1. La5YSnSiC2 (space group #71): r²SCAN computed bandgap 0.00 eV
2. Zn2Ge (zinc germanide) (space group #225), in the unit cell of Zn2Si: PBEsol computed bandgap 0.00 eV
3. spinel ZnGa2O4 (space group Fd-3m): HSE06 computed bandgap 4.38 eV
4. MgO2 (magnesium peroxide) (space group #205), -3% biaxial strain parallel to (001): r²SCAN computed bandgap 4.61 eV [experiment: MgO2 (Pa-3): optical gap = 4.41 eV (nanostructure, UV-Vis absorption)]
5. Mg5HgS2Te4 (space group #156): PBEsol computed bandgap 0.80 eV
6. ordered Ge0.2Si0.8C (space group #119), in the unit cell of SnSi4C5: r2SCAN0 computed bandgap 3.12 eV
7. intermetallic TaIrRhZn (space group #119), uniaxial strain ε = -0.75% along [001]: HSE06 computed bandgap 0.00 eV
8. YScS3 (yttrium scandium sulfide) (space group #12): HSE06+D3(BJ) computed bandgap 2.35 eV
9. chalcopyrite magnesium silicon arsenide, at p = 0.5 GPa: HSE06 computed bandgap 1.79 eV [experiment: MgSiAs2 (I-42d) at ambient pressure: band gap = 1.83 eV]
10. SrSe (space group R3m), on the lattice of SrS: PBE0 computed bandgap 3.62 eV [experiment: unstrained SrSe (NaCl type, Fm-3m): optical gap = 3.73 eV (300 K, absorption edge)]
11. PbAtI (space group #8): DD-r2SCANH computed bandgap 2.88 eV
12. cubic magnesium silicide, +1% biaxial strain parallel to (001): WC (remark: doubtful: the gap is so narrow that the bands may be crossed or inverted) computed bandgap 0.07 eV [experiment: unstrained Mg2Si (antifluorite, Fm-3m): band gap = 0.77 eV (0 K)]